Calculated properties

At the r2SCAN level, hexagonal Ta$_2$V$_3$Ge in P6$_3$/mmc shows a magnetic moment per atom of 0.00 μB per atom.
According to r2SCANh, orthorhombic K$_2$CuNbSe$_4$ in Fddd has an enthalpy of formation of -1.15 eV/atom.
At the HSE06 level, orthorhombic Ba$_2$TiPoO$_6$ in Pmmn shows an enthalpy of formation of -2.47 eV/atom.
According to PBEsol+U+V (U and V by linear response), orthorhombic MnFe$_2$O$_3$(OH)$_3$ in Pmn2$_1$ (element: Mn) has a maximum local magnetic moment (PBEsol+U+V) of 3.85 Bohr magnetons.
At the PBE level, monoclinic NaSb in P2$_1$/c shows a magnetic moment per atom of 0.00 μB per atom.
At the r2SCAN level, cubic LiBr (lithium bromide) in F$\bar{4}$3m shows a magnetic moment per atom of 0.00 μB per atom.
According to TASK, LiInS2 in Fd-3m has a calculated difference between the minimum direct gap and the fundamental gap with the TASK functional of 0.15 eV.
At the r2SCAN+rVV10 level, CrNbO4 in Pnc2 shows a magnetic energy difference ΔE = E$_{other}$ − E$_{FM}$ (lowest-energy other order) of 3 meV per magnetic atom.
At the r2SCANh level, monoclinic MnSbF$_8$ in C2 shows a calculated direct band gap of 3.92 eV and a calculated density of 4.16 g/cm^3.
According to r2SCAN, TlAuS2 in Imma has an enthalpy of formation of -0.20 eV/atom.
According to r2SCAN, BaPt2As2 in P4/nmm has a calculated density of 10.68 g/cm^3, a decomposition energy (negative if stable) of 70 meV per atom, a cohesion energy of 4.67 eV/atom and an electronic density of states at the Fermi level N(E$_F$) of 0.61 per eV per atom.
According to PBE, triclinic Sb$_2$B$_4$O$_9$ in P1 has an enthalpy of formation of -2.01 eV/atom.
According to r2SCAN+rVV10, TaI3Br in C2 has a magnetic moment per atom of 0.00 μB per atom.
At the r2SCAN level, rhombohedral BaNi$_2$(AsO$_4$)$_2$ in R$\bar{3}$ shows an enthalpy of formation of -1.75 eV/atom.
At the r2SCAN level, Na2Mg2TeO6 in C2221 shows a V/N of 12.0 Å³/atom.
According to r2SCAN+rVV10, demicheleite-(Br) (bismuth thiobromide) in Pnma has a calculated direct band gap of 2.34 eV. As measured, BiSBr (Pnma) has a smallest direct gap of 2.25 eV (nanostructure, optical absorption).
At the r2SCAN level, orthorhombic K$_2$CoMnS$_4$ in Fddd shows a calculated density of 2.72 g/cm^3, a decomposition energy (negative if stable) of 13 meV per atom and a cohesion energy of 3.69 eV/atom.
At the an independent-particle absorption spectrum (r2SCAN+rVV10, shifted to HSE06's gap) level, monoclinic ZrIBr in P2$_1$/m (gap: HSE06, wavelength: 589, thickness: 500) shows a calculated offset of the absorption edge above E$_g$ of 0.15 eV, a polarization anisotropy of the absorption onset of 0.29 eV, a linear absorption coefficient at a wavelength of 589 nm of 12.76 per μm, a theoretical maximum solar cell efficiency for a film 500 nm thick of 18.7 %, a real part of the complex refractive index at 589 nm of 3.19 and a birefringence at 589 nm of 1.095.
According to r2SCAN, rhombohedral Th$_{13}$Co$_8$Au$_6$Pb$_{13}$ in R3 (remark: the magnetic order is undecided) has a maximum local moment m$_{max}$ of 1.93 Bohr magnetons, a saturation magnetisation μ_0M_s of 0.00 T and a magnetic energy difference ΔE = E$_{other}$ − E$_{FM}$ (lowest-energy other order) of -1 meV per magnetic atom.
According to r2SCAN, rhombohedral Mn$_2$V$_3$O$_8$ in R$\bar{3}$ has a magnetic moment per atom of 1.00 μB per atom.
At the PBE level, tetragonal CsOH·2H$_2$O in P4mm (compare: structure) shows a V$_{atom}$ (PBE) of 12.15 Å³/atom and a formation energy (DFT-PBE) of -1.165 eV/atom. Experimentally, CsH5O3 (Pca21) has a volume of 11.31 Å³/atom (diffraction).
According to HSEsol, tetragonal NaAgSnTe$_2$ in P4/nmm has a calculated direct band gap of 0.84 eV, a calculated density of 6.09 g/cm^3 and a decomposition energy (negative if stable) of 17 meV per atom.
According to r2SCAN+rVV10, rhombohedral CdMnS$_2$ in R3m has a calculated density of 4.16 g/cm^3, a decomposition energy (negative if stable) of 21 meV per atom and a cohesion energy of 3.66 eV/atom.
At the r2SCAN+U with independent particles and r2SCAN+U's gap, at long wavelengths level, triclinic ScVCl$_2$F$_4$ in P1 (gap: own, wavelength: 589, thickness: 500) shows a zero-frequency IPA refractive index n(0) of 1.82 and a static birefringence Δn (IPA) of 0.164.